{"formula": "tetraindium tritelluride", "sg": "Pnnm", "xc": "optB88-vdW", "calculated band gap Eg [eV]": 0.10, "expt.": "band gap 0.48 eV (In4Se3 type, orthorhombic, direct)"}
{"formula": "tolbachite (copper dichloride)", "xc": "optB88-vdW", "calculated band gap Eg [eV]": 0.42}
{"formula": "tellurium(IV) chloride", "sg": "C2/c", "xc": "vdW-DF2", "calculated band gap Eg [eV]": 2.81}
{"formula": "spinel CdS4Sc2", "case": "at the r2SCAN geometry", "xc": "an optimally tuned hybrid with spin-orbit coupling", "calculated band gap Eg [eV]": 2.41, "expt.": "optical gap 2.3 eV (spinel, optical absorption)"}
{"formula": "vacancy-ordered double perovskite rubidium hexabromostannate(IV)", "sg": "Fm-3m", "xc": "r2SCAN0", "calculated band gap Eg [eV]": 3.44}
{"formula": "strontium selenate", "sg": "P2_1/c", "case": "at the r2SCAN geometry", "xc": "DD-RSH-CAM with spin-orbit coupling", "calculated band gap Eg [eV]": 8.65}
{"formula": "ThOS", "sg": "P4/nmm", "case": "on the r2SCAN structure", "xc": "G0W0@r2SCAN", "calculated band gap Eg [eV]": 2.62, "expt.": "band gap 2.22 eV (single crystal, single-crystal optical absorption)"}
{"formula": "Ba3Cs2O14P4", "sg": "P2_12_12_1", "case": "at the r2SCAN geometry", "xc": "an optimally tuned hybrid with r2SCAN's spin-orbit coupling", "calculated band gap Eg [eV]": 8.53}
{"formula": "H4Mg10O18Si3", "sg": "Pnn2", "xc": "SCAN", "calculated band gap Eg [eV]": 6.13}
{"formula": "Ca4GdO(BO3)3", "sg": "Cm", "xc": "HSE", "calculated band gap Eg [eV]": 6.12}
{"formula": "zinc disulfide", "sg": "Pa-3", "case": "at the r2SCAN geometry", "xc": "DD-RSH-CAM with spin-orbit coupling", "calculated band gap Eg [eV]": 2.80, "expt.": "band gap 2.7 eV"}
{"formula": "melilite-type distrontium magnesium disilicate", "case": "at the r2SCAN geometry", "xc": "r2SCAN0", "calculated band gap Eg [eV]": 7.40, "expt.": "optical gap 7.0 eV (roughly, between 10 K and room temperature, from the excitation spectra of Eu²⁺)"}
{"formula": "RbCuZrSe3", "sg": "Cmcm", "case": "on the r2SCAN+rVV10 structure", "xc": "CAM-B3LYP", "calculated band gap Eg [eV]": 3.52, "expt.": "band gap 0.95 eV (diffuse reflectance)"}
{"formula": "lanthanum copper oxysulfide", "sg": "P4/nmm", "xc": "r2SCANh", "calculated band gap Eg [eV]": 2.73, "expt.": "band gap 3.1 eV (ZrCuSiAs type, direct)"}
{"formula": "chalcopyrite AgGaSe2", "sg": "I-42d", "case": "on the r2SCAN structure", "xc": "PBE0", "calculated band gap Eg [eV]": 2.01, "expt.": "band gap 1.83 eV (direct)"}
{"formula": "orthorhombic lanthanum iron oxide", "xc": "BEEF-vdW", "calculated band gap Eg [eV]": 0.93}
{"formula": "ZrSiO4", "sg": "I41/amd", "xc": "PBE0", "calculated band gap Eg [eV]": 7.27, "expt.": "band gap 6.5 eV (body-centred tetragonal, approximate)"}
{"formula": "O6RbScSe2", "sg": "P6_3mc", "xc": "B3LYP", "calculated band gap Eg [eV]": 6.19, "expt.": "optical gap 4.9 eV (298 K, UV-vis diffuse reflectance)"}
{"formula": "O11Pr2Te4", "sg": "C2/c", "xc": "HSE06, corrected for spin-orbit coupling", "remark": "4f levels left out", "calculated band gap Eg [eV]": 4.74}
{"formula": "Mo3O8Zn2", "sg": "P6_3mc", "case": "geometry: r2SCAN+U", "xc": "HISS", "calculated band gap Eg [eV]": 3.50, "expt.": "band gap 1.75 eV (polar hexagonal A2Mo3O8 (kamiokite type), single crystal, optical transmittance)"}
{"formula": "caesium tetrachlorocuprate", "sg": "Pnma", "xc": "optB86b-vdW", "calculated band gap Eg [eV]": 0.30}
{"formula": "CdI6Tl4", "sg": "P4/mnc", "case": "based on the r²SCAN-rVV10 crystal structure", "xc": "mTASK", "calculated band gap Eg [eV]": 3.56, "expt.": "band gap 2.8 eV (direct)"}
{"formula": "CsYCdSe3", "sg": "Cmcm", "case": "on the r2SCAN+rVV10 structure", "xc": "an optimally tuned hybrid with spin-orbit coupling", "calculated band gap Eg [eV]": 3.77, "expt.": "optical gap 2.54 eV (for light along the 11.1 Å axis, at an unstated temperature, by optical absorption, on a single crystal)"}
{"formula": "CaTe2O5", "sg": "P21/c", "xc": "HSEsol", "calculated band gap Eg [eV]": 4.66}
{"formula": "CuIn3K2Se6", "sg": "C2/c", "case": "based on the r²SCAN-rVV10 crystal structure", "xc": "r2SCANh", "calculated band gap Eg [eV]": 1.78}
{"formula": "CaAl4O7", "sg": "C2/c", "xc": "revPBE+D3", "calculated band gap Eg [eV]": 4.22}
{"formula": "beta-germanium disulphide", "sg": "P2_1/c", "xc": "B3LYP", "remark": "it relaxed far from the starting structure", "calculated band gap Eg [eV]": 3.76, "expt.": "GeS2 (amorphous): optical gap 3.07 eV (298 K, Tauc gap)"}
{"formula": "geikielite (magnesium titanium trioxide)", "case": "at the r2SCAN geometry", "xc": "PBEsol with ACBN0's U's", "calculated band gap Eg [eV]": 4.85, "expt.": "band gap 3.7 eV (geikielite)"}
{"formula": "CuLa3O2S3", "sg": "Pnma", "case": "at the r2SCAN geometry", "xc": "DD-RSH-CAM with spin-orbit coupling", "calculated band gap Eg [eV]": 2.15}
{"formula": "Cs2Ge3Se8Zn", "sg": "P2_12_12_1", "xc": "PBE0", "calculated band gap Eg [eV]": 3.17, "expt.": "band gap 2.31 eV (orthorhombic)"}
{"formula": "NaCl-type barium monosulfide", "case": "based on the r²SCAN-rVV10 crystal structure", "xc": "G0W0@r2SCAN", "calculated band gap Eg [eV]": 3.87, "expt.": "band gap 3.78 eV (rock salt, indirect)"}
{"formula": "barite-type barium chromate(VI)", "xc": "PBE+D3", "calculated band gap Eg [eV]": 2.87, "expt.": "band gap 2.63 eV"}